Simulation summary

At the PBEsol level, hexagonal Al4Sc5 in P63/mcm shows a bulk modulus of 74 GPa.
At the r²SCAN level, hexagonal CaNiZn in P-62m shows a bulk modulus of 68 GPa.
At the r²SCAN+rVV10 level, Mg2TeSe in R3m shows a bulk modulus of 43 GPa.
According to r²SCAN+rVV10, Zn3Al2S6 in R3 has a bulk modulus of 56 GPa.
According to r²SCAN, cubic Be4LiNi in F-43m has a bulk modulus of 114 GPa.
At the r²SCAN level, zinc-blende GaSb in F-43m shows a bulk modulus of 53 GPa. When GaSb (F-43m) is measured, the bulk modulus is 57 GPa (zincblende).
At the r²SCAN+rVV10 level, monoclinic CdPSb in C2 shows a bulk modulus of 41 GPa.
According to r²SCAN+rVV10, Sc3AsTe3 in P21/m has a bulk modulus of 51 GPa.
According to r²SCAN, tapiolite iron(II) tantalate has a bulk modulus of 206 GPa.
At the r²SCAN+rVV10 level, hexagonal N6W5 in P63/mcm shows a bulk modulus of 360 GPa.
At the r²SCAN level, Ni3Sn-type lanthanum trialuminide shows a bulk modulus of 65 GPa. Experiment gives it a bulk modulus of 63 GPa (high-pressure equation of state).
At the r²SCAN level, cubic CoFeSiTi in F-43m shows a bulk modulus of 210 GPa.
At the r²SCAN level, triclinic Bi2MnO6Sc in P-1 shows a bulk modulus of 155 GPa.
According to r²SCAN, hexagonal GaN2Y3 in P63/mmc has a bulk modulus of 113 GPa.
According to r²SCAN, ScPt2In2 in Pmmn has a bulk modulus of 119 GPa.
According to r²SCAN+U, triclinic O13P2V4 in P1 has a bulk modulus of 116 GPa.